[WC] Al₄AsN₂Sb [P4̄m2, No. 115], in the unit cell of Ga₄N₂AsSb: density of states N(E) averaged over approximately E_F ± 0.2 eV = 0.230 states/eV per atom
[GGA-PBEsol] ordered Cd₀.₂₅Hg₀.₅Zn₀.₂₅Te [R3m, No. 160]: cell volume per atom = 26 Å^3/atom
[revTPSS] Ag₂Nb [Immm, No. 71] (remark: doubtful: it includes the strain energy of another functional's geometry): E_f = 0.3 eV/atom
[r2SCAN+rVV10] Mo₂Te₆W [C2/m, No. 12], -1.2% (001) biaxial strain: length of lattice vector a = 14.50 angstrom, unit-cell edge length b = 3.470 angstrom, unit-cell parameter c = 10.74 angstrom, ρ = 8.288 g/cm³, average nearest-neighbour interatomic distance = 2.675 angstrom, shortest center-to-vertex distance in the Mo coordination polyhedron = 2.591 angstrom
[OFR2] PtS₂Se₂Ta [Pm, No. 6]: calculated band gap = 0.0 eV
[HISS] FeMn₄Pd₄Pt [P4mm, No. 99], in the unit cell of Mn₄FePtNi₄: net spin moment = 2.2 μB per atom
[Hartree-Fock] Ti4Se3S [C2], on the lattice of Zr4Se3S: calculated band gap = 7.0 eV
[PET-MAD-S 1.6 (machine-learned potential)] β-CdO₄U, under uniaxial strain of +2.4% in the [001] direction: strain energy = 6.217 meV atom⁻¹, σ_uniaxial (tensile > 0) = 5.758 GPa
[GGA-PBEsol] Ca3MgGe6 [Pm]: density of states N(E) averaged over approximately E_F ± 0.2 eV = 0.160 states/eV per atom
[HSE] CdPb₄Se₃Te₂ [Cm, No. 8]: E_f = -0.5 eV/atom
[r²SCAN] φ-AgIn2 [I4/mcm]: cell volume per atom = 22 Å^3/atom; vs lab value: volume 22.17 Å³/atom (diffraction)
[r²SCAN] Te₈W₅ [C2/m, No. 12], under uniaxial strain of -0.75% in the [001] direction: density of states N(E) averaged over approximately E_F ± 0.4 eV = 0.511 states/eV per atom, strain energy = 0.513 meV atom⁻¹, σ_uniaxial (tensile > 0) = -0.936 GPa
[GGA-PBEsol] Cd5MgS5Te [P3m1]: frequency of the lowest Γ-point optical mode (negative values denote imaginary frequencies) = 22.71 cm-1
[MACE-MPA-0 (machine-learned potential)] NpCuSbO [P4/nmm]: elastic stiffness coefficient c44 = 29.35 GPa, ν_H = 0.340, polycrystalline longitudinal elastic wave velocity v_l = 3.535 km s⁻¹, transverse sound velocity v_t of the polycrystalline aggregate = 1.742 km s⁻¹, elastic Debye temperature θ_D = 220.6 K
[GGA-PBEsol] CoCr₃ [Cmcm, No. 63] (remark: doubtful): density of states N(E) averaged over approximately E_F ± 0.2 eV = 0.790 states/eV per atom, spin polarization near E_F = 52.20 %, largest on-site spin moment = 1.165 μB
[r2SCAN-L] Cu₂PdTe₆ [P3̄1m, No. 162], +1% (0001) biaxial strain: calculated band gap = 0.0 eV